DFT results

At the DFT (LDA) level, tetragonal MnFeCo₃Ni₃ in P4̄m2, #115 shows a magnetic moment of 1.29 Bohr magnetons per atom.
According to DFT-r2SCAN, trigonal Tl₂CrO₂F in P3̄m1, #164 has a magnetic moment of 0.50 Bohr magnetons per atom.
At the DFT-PBE level, Ca2MoFeSi2 in P-4m2 (at 6 GPa) shows a magnetic moment of 0.39 Bohr magnetons per atom.
According to DFT-PBEsol, hexagonal ordered MnS₀.₅Se₀.₅ in P6̄m2, #187 (+2% uniaxial strain along [1-100], other dimensions held) has a magnetic moment of 0.00 Bohr magnetons per atom.
According to DFT-r2SCAN, orthorhombic FeSe (iron(II) selenide) in Cmme, #67 (at 4 GPa) has a magnetic moment of 0.00 Bohr magnetons per atom.
According to DFT-PBEsol, cubic CaCdNi₄O₈ in F4̄3m, #216 has a magnetic moment of 0.28 Bohr magnetons per atom.
According to DFT-r2SCAN, orthorhombic SrLuNi₂O₅ in Pmma, #51 has a magnetic moment of 0.33 Bohr magnetons per atom.
At the DFT-PBEsol level, AuMnSn in F-43m shows a magnetic moment of 1.37 Bohr magnetons per atom. In the lab, AuMnSn (F-43m) shows a saturation moment per atom of 1.267 μB (saturation magnetisation).